1. Rb₂HgTe (rubidium mercury telluride) (Fm-3m, no. 225): DFT (LDA) harmonic average of the effective mass of holes over crystal directions 0.529 m_0
2. antifluorite K₂S: GW (G0W0@PBE) calculated lowest direct bandgap 4.454 eV
3. ZrRuSi₂ (zirconium ruthenium silicide) (R-3m, no. 166): DFT (r2SCAN) V/N 15.7 Å³/atom
4. Pb₂MgSnS₄ (lead magnesium tin sulfide) (P2/m, no. 10): hybrid DFT (HSE06) calculated energy gap 0.19 eV
5. intermetallic Mg₆NiPtPd₄ (I4/mmm, no. 139), [001] axis strained uniaxially by -0.8%: DFT (r2SCAN) lattice parameter a 4.272 Å, unit cell dimension c 20.13 Å, density ρ 7.463 g/cc, avg. NN distance r_NN 2.705 Å, shortest Pt nearest-neighbour distance 2.685 Å, first-shell Pt bond distance (max.) 3.021 Å
6. Rb₂PdS₂ (rubidium palladium sulfide) (Immm, no. 71), +1% [100] uniaxial strain, lateral dimensions fixed: hybrid DFT (HSE06) calculated lowest direct bandgap 2.758 eV
7. TiRuAl2 (I-4m2): hybrid DFT (HSE06) calculated energy gap 0.88 eV
8. TaMo₂WN₄ (tantalum molybdenum tungsten nitride) (Amm2, no. 38): hybrid DFT (HSE06) V/N 10.1 Å³/atom
9. hexagonal MoP, +0.5% isotropic strain within the (0001) plane: PET-OMAD-S (machine-learned potential) V/N 14.2 Å³/atom; vs observed: unstrained MoP (P-6m2): volume = 14.35 Å³/atom (diffraction)
10. ordered MgSe₀.₂Te₀.₈ (I-4m2, no. 119), same cell size and shape as Mg₅STe₄: DFT (r2SCAN) (remark: without LO-TO splitting) highest-frequency Γ mode without LO–TO splitting 301 cm⁻¹
11. Ti₂P₂TeSe (Imm2, no. 44), same cell size and shape as Zr₂P₂TeSe: PET-OMat-S (machine-learned potential) (remark: without LO-TO splitting) highest-frequency Γ mode without LO–TO splitting 406 cm⁻¹
12. Ti₃MoSi₂ (titanium molybdenum silicide) (P4/mmm, no. 123): PET-MAD-S 1.6 (machine-learned potential) (remark: without LO-TO splitting) highest-frequency Γ mode without LO–TO splitting 330 cm⁻¹
13. MgHg₃S₂Te₂ (R3m, no. 160), under biaxial strain of +2% in the (0001) plane, other dimensions fixed: DFT-PBEsol calculated energy gap 0.00 eV
14. W3Mo (Pmm2): DFT (r2SCAN) resistivity ρ at 300 K 14.2 uOhm cm
15. HfVB₂ (hafnium vanadium boride) (Amm2, no. 38): PET-OMAD-S (machine-learned potential) formation energy from the elements -0.77 eV per atom
16. intermetallic Ru₂CdAl₃ (Cmmm, no. 65): SevenNet-l3i5 (machine-learned potential) (remark: without LO-TO splitting) highest-frequency Γ mode without LO–TO splitting 380 cm⁻¹
17. intermetallic AgZr₂Au₃ (P4/mmm, no. 123): DFT (r2SCAN) electronic density of states near the Fermi level (within about 0.2 eV) 0.855 states/eV per atom, directionally averaged bare plasma frequency 5.161 eV, in-plane Drude plasma frequency 5.374 eV, direction-averaged ρλ 9.901 10⁻¹⁶ Ω m², ρλ figure of merit for basal-plane transport 8.621 10⁻¹⁶ Ω m², ρλ along the c-axis 14.08 10⁻¹⁶ Ω m²
18. intermetallic MnCo₃Ga₄ (P4/mmm, no. 123), +3% [001] uniaxial strain, lateral dimensions fixed: DFT (r2SCAN) total magnetic moment per atom 0.62 μB per atom
19. ZrGa2-type TiAl₂, [100], [001] shear strain component = +6.75%: DFT-PBEsol electronic density of states near the Fermi level (within about 0.2 eV) 0.443 states/eV per atom, strain-induced change in total energy 22.69 meV atom⁻¹, stress in shear 6.981 GPa
20. BeCdSe2 (Cm), -2.25% biaxial strain in the (010) plane: DFT (r2SCAN) calculated energy gap 2.30 eV
21. CaLa₂GeN (P4/mmm, no. 123): hybrid DFT (HSE06) electronic density of states near the Fermi level (within about 0.2 eV) 0.334 states/eV per atom, Hill shear modulus 49.22 GPa, VRH Young's modulus 120.6 GPa, single-crystal elastic constant C11 158.4 GPa, single-crystal elastic constant C12 36.67 GPa, single-crystal elastic constant C13 35.41 GPa
22. ordered W₀.₇₅Mo₀.₂₅Ta₂ (Immm, no. 71): EAM (force field) transverse wave speed c_T in a polycrystalline solid 2.261 km/s, Debye temperature from elastic constants 292.6 K
23. Ti₂N₂O (Cmc2₁, no. 36): hybrid DFT (HSE06) B_0 112 GPa
24. intermetallic FeRu₃Ga₁₂ (Amm2, no. 38), under biaxial strain of +3.6% in the (001) plane, other dimensions fixed: hybrid DFT (HSE06) lowest zone-center optical phonon frequency (negative if imaginary) 64.58 cm⁻¹